formula & symmetry & system & theory & remark & electron affinity [eV] & measured \\
\hline
rhombohedral LaOF & R-3m & (0001) surface, 20.1 Å film & r2SCAN meta-GGA & - & 1.30 & - \\
SiO$_2$ (silicon(IV) oxide) & P2$_1$, no. 4 & (100) facet, slab thickness = 4.3 Å & DFT (PBEsol) & - & 2.89 & SiO2 (amorphous): electron affinity = 0.9 eV (298 K) \\
Ge3 H1 & - & sheet & DFT-LDA & - & 4.07 & - \\
perovskite YTiO3 & Pnma & (100) surface, 5.7 Å film & DFT (PBE) & - & 3.05 & - \\
Pb2 Se1 Te1 (110) surface & P4mm, no. 99 & slab thickness = 9.5 Å & DFT-LDA & - & 4.34 & - \\
CdI2-type magnesium dibromide & - & sheet, number of layers: 2 & r2SCAN+D3(BJ) & - & 2.17 & - \\
Janus SnSSe & - & sheet, number of layers: 4 & PBE+D3(BJ) & doubtful & 5.04 & - \\
Bi5 Sb1 Se9 & - & sheet & optB88-vdW & - & 5.17 & - \\
rock-salt LiCl & Fm-3m & (001) surface, 12.8 Å film & DFT (PBE) & - & 1.12 & - \\
GeSb$_2$Te$_4$ (GST-124) & R3m, no. 160 & sheet, 1-layer-thick film & vdW-DF2 & doubtful & 4.19 & - \\
cubic gallium mononitride (110) surface & - & slab thickness = 6.4 Å & HSE06@PBE & - & 3.85 & GaN (wurtzite, P63mc): electron affinity = 4.2 eV \\
As2 Ga1 In1 & - & (100) film, thickness ≈ 12 Å, indexed as {11-20} in the underlying hexagonal cell, N substituted for the outermost As & PBE+D4 & - & 4.27 & - \\
2H-stannic sulfide & - & sheet, number of layers: 5 & PBE+D3(BJ) & - & 5.24 & SnS2 (P-3m1): electron affinity = 4.16 eV (single crystal, 300 K, slight surface contamination, possible band bending, XPS and IPES) \\
Bi1 Sb1 Se1 Te2 & - & sheet & DFT (PBEsol) & doubtful & 3.68 & - \\
ferroelectric orthorhombic hafnium(IV) oxide (010) surface & - & slab thickness = 15.1 Å & DFT (PBEsol) & - & 3.54 & HfO2 (phase not stated): electron affinity = 2.7 eV \\
rock-salt calcium monoselenide (110) surface & - & slab thickness = 10.5 Å & HSE06 hybrid DFT & - & 2.24 & CaSe (Fm-3m): electron affinity = 2.32 eV (temperature dependence of conductivity and thermionic emission) \\